r2SCAN+rVV10 run on hexagonal CaZnSn (space group P6_3mc) finished: mean atomic volume = 23.2 Å^3/atom; vs measured: volume 23.86 Å³/atom (diffraction)
r2SCAN, of the electrons alone, at long wavelengths run on rhombohedral CaMgZr2N4 (space group R3m) finished: refractive index n = 2.748, refractive index anisotropy (Δn) = 0.400
r²SCAN run on rhombohedral K2Zn(TeO3)2 (space group R-3m) finished: calculated density = 4.49 g/cm³, energy of cohesion = 3.71 eV atom⁻¹
rev-vdW-DF2 run on monoclinic AlNBr4 (space group C2/m) finished: calculated density = 3.53 g/cm³
r²SCAN run on NbAsP (space group C2/m) finished: mean atomic volume = 17.2 Å^3/atom
r²SCAN run on Ruddlesden–Popper Na2La2Ti3O10 finished: net magnetization = 0.00 μB per atom
r²SCAN run on BaNi2P4 (space group I4/mmm) finished: formation energy from the elements = -0.76 eV atom⁻¹
HSE run on β-GaSe finished: calculated E_gap = 1.90 eV; vs measured: band gap 2.0 eV
r2SCAN+rVV10 run on NiAs-type TiSe finished: formation energy from the elements = -1.27 eV atom⁻¹; vs measured: TiSe (phase not stated): formation enthalpy -222 kJ/mol (298.15 K, provisional value, uncertainty 42 kJ/mol, phase homogeneity range uncertain, calorimetry)
r2SCAN+rVV10 run on triclinic Zn3PoBr4 (space group P1) finished: calculated density = 5.06 g/cm³, energy of cohesion = 2.47 eV atom⁻¹
r2SCAN+rVV10 run on orthorhombic Be4Si2O7(OH)2 (space group Cmc2_1) finished: calculated density = 2.66 g/cm³, formation energy with respect to competing phases = -5 meV/atom, energy of cohesion = 5.97 eV atom⁻¹; vs measured: density 2.6 g/cm³ (bertrandite, 298 K)
r²SCAN run on tetragonal SrIrSi (space group P4/nmm) finished: bulk resistivity at room temperature = 24.0 μΩ-cm
r²SCAN run on tetragonal ZrPS (space group P4/nmm) finished: formation energy from the elements = -1.41 eV atom⁻¹
r2SCAN+rVV10 run on rhombohedral NiSe (remark: the magnetic order is undecided) finished: largest local moment = 0.42 Bohr magnetons, magnetisation μ_0M = 0.00 T, absolute spin polarisation at the Fermi level = 0.0 %, energy of the lowest non-ferromagnetic order relative to the ferromagnetic state = -3 meV per magnetic atom
r²SCAN run on padmaite (BiPdSe) finished: logarithmic average phonon frequency ω_log in r2SCAN = 12.3 meV, intrinsic London penetration depth calculated with r²SCAN = 82 nm, ξ_0 (clean limit, r2SCAN) = 1801 nm, λ⟨ω²⟩ (r2SCAN) = 86 meV²
r2SCAN+rVV10 run on orthorhombic SrNiIn4 (space group Cmcm) finished: α_sol (flat surface) = 31 %, plasmonic figure of merit −ε′/ε″ at 1064 nm = 0.39, optical reflectivity at a wavelength of 1064 nm = 72 %, visible light transmission (VLT) at 10 nm film thickness = 22 %, polarization contrast in reflectance at 1064 nm = 11 points, intermediate principal plasma energy normalized to the largest = 0.79